r2SCAN meta-GGA predicts that Al incorporated on the Sn sublattice (AlSn) in SnSi₂Ge₃ (space group No. 156) (on 1 of 4 sublattice sites) has a mean density of states in a window of roughly ±0.4 eV centred on E_F of 0.093 states/eV per atom.
LAK predicts that neutral antisite Sb on the Ga sublattice (SbGa) in Al₂GaSb₃ (space group No. 156) (24-atom cell, chemical potentials of the pure elements) (remark: doubtful: it includes the strain energy of another functional's geometry) has a ΔE_f of 2.37 eV.
r2SCAN meta-GGA gives the (100) surface of LaSH (space group P4/nmm) (4.1 Å film) a film thickness measured between the outermost atomic centers of 2.565 Å and a shortest nearest-neighbor distance of 2.412 Å.
MACE-MPA-0 (machine-learned potential) predicts that Ti₂HfWO₈ (space group No. 3) has a cell volume per atom of 12.9 Å^3/atom.
GGA-PBEsol gives Na₃PN₂O₆ (space group No. 44) a transverse elastic wave velocity in the polycrystal of 2.182 km s⁻¹ and an elastic-constant Debye temperature T_D of 300.7 K.
DFT-LDA gives N substituting for C (next to 4 Si) in TiSi2C3 (space group P63mc) (16.7% N) (remark: doubtful) a total magnetic moment per cell of 0.266 Bohr magnetons and a maximum local spin moment of 0.158 Bohr magnetons.
HSE06 hybrid DFT gives the (110) facet of PbTe (space group No. 225) (d_slab = 9.0 Å) a calculated band-gap energy of 1.30 eV. When bulk PbTe (rock-salt, Fm-3m) is measured, the band gap is 0.3 eV.
r²SCAN+D3(BJ)-ATM predicts that the (001) surface of HfPtSi (space group Pnma) (11.2 Å film) (remark: doubtful: it includes the strain energy of another functional's geometry) has a surface energy per unit area of 2.74 J m-2.
GGA-PBEsol predicts that Zr₂CN (space group No. 123) has a lattice constant a of 3.261 Å and a unit-cell parameter c of 4.609 Å.
PET-OMat-S (machine-learned potential) predicts that In substituting for Cd in rock-salt CdS (space group Fm-3m) (1 in 16) has an energy of substitution of -0.09 eV.
GGA-PBEsol predicts that the (100) facet of ZrBa₂S₄ (space group No. 139) (d_slab = 7.4 Å) has a mean nearest-neighbor separation of 2.657 Å, a film thickness measured between the outermost atomic centers of 5.477 Å and a shortest nearest-neighbor distance of 2.378 Å.
SevenNet-l3i5 (machine-learned potential) gives CrNbC (space group No. 129) a cell volume per atom of 11.9 Å^3/atom.
B3LYP gives BaB₆ (space group No. 166) ((111) biaxial strain, ε_∥ = +3%) a calculated largest gap near E_F of 0.943 eV and a calculated electronic gap between occupied and empty levels of 0.943 eV.
DFT-LDA gives a neutral Cd vacancy in CdZnS2 (space group R3m) (28-atom cell) a calculated largest gap near E_F of 1.539 eV and a calculated electronic gap between occupied and empty levels of 0.000 eV.
PBE+D4 predicts that the (001) facet of rock-salt SrO (d_slab = 10.3 Å) has an E_vac − E_VBM of 3.51 eV.
SevenNet-l3i5 (machine-learned potential) predicts that a neutral vacancy (VIr) in Ir (27-atom cell, chemical potentials of the pure elements) has a ΔE_f of 1.07 eV. Measurements on Ir (Fm-3m) find a vacancy formation energy of 1.97 eV.
DFT-LDA predicts that a sheet of orthorhombic GeS (number of layers: 2) has an electron affinity (EA) of 3.73 eV. As measured, GeS (Pnma) has an electron affinity of 4.11 eV (photoemission ionisation energy minus band gap).
GGA-PBEsol predicts that Te incorporated on the Cl sublattice (TeCl) (site 2 of 2) in Mg₄AsCl₅ (space group No. 157) (on 1 of 15 sublattice sites) has a calculated largest gap near E_F of 1.672 eV and a calculated electronic gap between occupied and empty levels of 0.497 eV.
PBE+D2 predicts that Si₃Ge₃N₈ (space group No. 5) (remark: doubtful) has an orientationally averaged effective hole mass (harmonic average) of 1.396 m₀.
GGA-PBEsol predicts that a neutral O vacancy (VO) in rh-In₂O₃ (in the oxygen-rich limit, using a cell of 40 atoms) has a ΔE_f of 3.72 eV.
HSE06+D3(BJ) gives the (101̄0) facet of wurtzite CdSe (d_slab = 3.8 Å) a calculated minimum direct band gap of 2.597 eV. Measurements on bulk CdSe (P63mc) find a band gap of 1.8 eV (295 K).
GGA-PBE gives the (010) facet of CoTe₂ (space group No. 58) (d_slab = 15.5 Å) a work function φ of 4.66 eV.
GGA-PBE predicts that the (112̄0) facet of Ge₂TeSe (space group No. 160) (d_slab = 6.1 Å) has an electron affinity (EA) of 4.38 eV.
GGA-PBEsol predicts that a neutral Ti vacancy (VTi) in a sheet of TiSTe (+3% in-plane biaxial strain, 36-atom supercell, referenced to the pure elements) has a ΔE_f of 4.01 eV.
GGA-PBEsol predicts that the (010) facet of Ni₂CoFe₅ (space group No. 35) (d_slab = 9.6 Å) has a total magnetic moment per atom of 1.97 Bohr magnetons per atom.
GGA-PBEsol predicts that the (001) facet of AlTi (space group No. 12) (d_slab = 17.3 Å) has a mean density of states in a window of roughly ±0.2 eV centred on E_F of 0.819 states/eV per atom.
GGA-PBEsol predicts that Sb incorporated on the Sn sublattice (SbSn) in Sn₂RbKO₃ (space group No. 166) (on 1 of 8 sublattice sites) (remark: doubtful) has a total magnetic moment per cell of 0.405 Bohr magnetons and a maximum local spin moment of 0.048 Bohr magnetons.
r2SCAN meta-GGA gives the (100) facet of SrHBr (space group No. 129) (d_slab = 12.5 Å) an electron affinity (EA) of 1.12 eV.
DFT-LDA gives As incorporated on the S sublattice (AsS) (site 3 of 3) in SnSSe (space group No. 156) (on 1 of 12 sublattice sites) (remark: doubtful) a total magnetic moment per cell of 0.009 Bohr magnetons and a maximum local spin moment of 0.001 Bohr magnetons.
RPBE+D3 gives a neutral P self-interstitial (Pᵢ) in SnP₃ (space group No. 166) (in the phosphorus-rich limit, using a cell of 32 atoms) (remark: doubtful: it includes the strain energy of another functional's geometry) a ΔE_f of 1.79 eV.
PET-OMAD-S (machine-learned potential) predicts that ZrW2TiC4 (space group C2/m) has a frequency of the lowest Γ-point optical mode (negative values denote imaginary frequencies) of 121.5 cm-1.
PW91 predicts that Cd10SeSTe8 (space group Pm) has an orientationally averaged effective hole mass (harmonic average) of 0.150 m₀.